{"compound": "TaMoS2Se2", "space_group": "Pmc21", "system": "sheet, 2 layers", "method": "SG4", "remark": "doubtful", "vacuum work function [eV]": 5.62}
{"compound": "HgTeCl", "space_group": "P-1, triclinic", "system": "free-standing 2D crystal, 1 layer", "method": "HSE06+D3", "electron affinity χ [eV]": 3.85}
{"compound": "ordered GaP0.5As0.5", "space_group": "P2_1/m, monoclinic", "system": "(010) slab, 17.6 Å film", "method": "HSE06", "electron affinity χ [eV]": 4.05}
{"compound": "Mg6AgAl", "space_group": "I4/mmm, tetragonal", "system": "(100) slab, 11.2 Å film", "method": "SG4", "remark": "doubtful: it includes the strain energy of another functional's geometry", "surface energy σ [J/m2]": 0.88}
{"compound": "SrNi2Sb2", "space_group": "P4/nmm, tetragonal", "system": "(100) slab, 6.7 Å film", "method": "HSE06", "electronic density of states near the Fermi level (within about 0.2 eV) [states/eV per atom]": 0.436}
{"compound": "MnFe2Co", "space_group": "P-6m2, hexagonal", "method": "SevenNet-l3i5 (machine-learned potential)", "cell volume per atom [Å3/atom]": 11.2}
{"compound": "columbite titanium(IV) oxide", "method": "PBEsol+DMFT", "largest paramagnetic-state d-shell local moment at long times [μB]": 0.000, "largest unscreened (instantaneous) d-shell local moment [μB]": 1.156}
{"compound": "UTi2O6", "space_group": "C2/m, monoclinic", "method": "PBEsol", "length of lattice vector a [angstrom]": 9.901, "lattice constant b [angstrom]": 3.728, "lattice constant c [angstrom]": 6.826, "density ρ [g cm⁻³]": 6.543, "mean nearest-neighbour distance [angstrom]": 1.931, "β angle of the conventional unit cell [deg]": 120.0, "experiment": "a = 9.812, b = 3.77, c = 6.925 Å (brannerite (monoclinic), powder, diffraction, on the paper's own axes), density 6.36 g/cm³ (brannerite, single crystal, X-ray density)"}
{"compound": "CaLa2Ru", "space_group": "C2/m, monoclinic", "method": "PBEsol", "cell volume per atom [Å3/atom]": 30.2}
{"compound": "PtPd5GeSi2", "space_group": "Amm2, orthorhombic", "system": "substitutional zinc impurity at the palladium site (Zn_Pd) (site 3 of 3), 1 in 20", "method": "r2SCAN", "electronic density of states near the Fermi level (within about 0.4 eV) [states/eV per atom]": 0.176}
{"compound": "Mg2AuSn", "space_group": "P4/mmm", "system": "(110) surface, 6.9 Å film", "method": "r²SCAN+rVV10", "vacuum work function [eV]": 4.19}
{"compound": "Mg4ZrNb3N8", "space_group": "R-3m", "system": "neutral N vacancy (next to 3 Mg and 3 Nb), 32-atom cell", "method": "r2SCAN", "electronic density of states near the Fermi level (within about 0.4 eV) [states/eV per atom]": 0.271}